First-principles data

At the DFT-PBEsol level, SrSi2-type barium disilicide ((111) biaxial strain, ε = -1%) shows a total energy per atom referenced to zero strain of 2.179 meV per atom and a ⟨σ_∥⟩ (tension positive) of -1.399 GPa.
According to r2SCAN+rVV10, NiAl2 (space group Fm-3m) has a calculated electronic band gap of 0.00 eV.
According to PET-OMAD-S (machine-learned potential), Ge2ZnS2Te (space group P3m1) (with the lattice vectors of Ge2SnS2Te) (remark: without LO-TO splitting) has a maximum zone-center phonon frequency (no LO-TO splitting) of 261 cm^-1.
According to SOGGA, YAlCO (space group R-3m) has a m_h* (harmonic average over directions) of 0.398 m₀.
According to DFT-HSE06, ScPt2In (space group P4/mmm) has a V/N of 17.6 Å³ per atom.
According to DFT-HSE06, Mg3Zr2 (space group R-3m) has a calculated electronic band gap of 0.00 eV.
According to HISS+SOC, Zr2AuAg (space group Pmmm) (remark: doubtful: it relaxed to a cell whose proportions differ from the given one's by over 8%) has a calculated electronic band gap of 0.00 eV.
According to DFT-r2SCAN, CdIn4As4Se (space group R3m) has a density of 5.519 g/cm³, a mean NN distance of 2.630 Å, a cell parameter a of 4.321 Å, a c lattice constant of 53.05 Å and an average distance from the Cd site to its 4 nearest neighbors of 2.673 Å.
According to SevenNet-l3i5 (machine-learned potential), MoPdNi2Ge2 (space group P4mm) (under uniaxial strain of -0.5% in the [001] direction) (remark: without LO-TO splitting) has a maximum zone-center phonon frequency (no LO-TO splitting) of 280 cm^-1.
At the DFT-PBEsol level, CrB-type calcium monosilicide ([100] axis strained by -3%, remaining dimensions unchanged) shows an intrinsic resistivity at 300 K of 27.2 uOhm cm. Measurements on unstrained CaSi (CrB type, Cmcm) find a resistivity of 61.8 μΩ cm (300 K, four-point van der Pauw).
At the DFT-PBEsol level, α-B (space group R-3m) (+2.25% uniaxial strain along [11-20]) shows a V/N of 7.3 Å³ per atom. As measured, unstrained B (R-3m) has a volume of 7.32 Å³/atom (diffraction).
According to DFT-HSE06, NiBi2 (space group C2/m) has a V/N of 23.5 Å³ per atom.
At the SevenNet-l3i5 (machine-learned potential) level, barium yttrium oxide (space group Fd-3m) shows a bulk modulus B of 103 GPa.
At the DFT (LDA) level, CaCuAl (space group P-62m) shows a V/N of 18.6 Å³ per atom.
According to DFT-r2SCAN, ordered W0.5Mo0.5O3 (space group R3m) (at 2 GPa) has a calculated electronic band gap of 2.29 eV.
At the r2SCAN+rVV10 level, YAuNi (space group Imma) shows a D(E) averaged from about 0.2 eV below to about 0.2 eV above E_F of 0.583 states/eV per atom.
At the SCAN+rVV10 level, BiSbS2F2 (space group Pmn2_1) shows a V/N of 18.5 Å³ per atom.
According to DFT-PBEsol, HfNi2B2 (space group I4/mmm) has a min. optical phonon freq. at Γ (imag. as negative) of 162.2 cm^-1, a basal-plane resistivity due to electron-phonon scattering at room temperature of 19.57 uOhm cm, a phonon resistivity ρ_ph parallel to c at room temperature of 7.695 uOhm cm, an electron-phonon coupling constant λ of 0.297 and an electronic MFP λ_e (T = 300 K) of 9.105 nm.
According to DFT-HSE06, YFe2GeSi (space group I4mm) (biaxially strained by +1.5% in the (001) plane, cell otherwise fixed) (remark: doubtful) has a min. optical phonon freq. at Γ (imag. as negative) of 137.9 cm^-1.
According to DFT-r2SCAN, ordered Mg0.25Cd0.75Se0.25Te0.75 (space group Pmm2) has a cell parameter a of 4.550 Å, a lattice constant b of 4.558 Å, a c lattice constant of 12.73 Å, a density of 5.180 g/cm³ and a mean NN distance of 2.753 Å.
According to optB88-vdW, Si5C (space group I-4m2) has a V/N of 16.8 Å³ per atom.
According to GAM, Ir4NiAu (space group P4/mmm) has a formation energy from the elements of 0.19 eV atom⁻¹.
According to DFT-HSE06, ordered NaBa0.5Sr0.5As (space group P-4m2) has a calculated electronic band gap of 1.48 eV.
According to RS-DDH, AlP (space group P42/mnm) (+1% biaxial strain in the (100) plane) has a calculated electronic band gap of 2.44 eV. In the lab, unstrained AlP (F-43m) shows a band gap of 2.45 eV (300 K, indirect).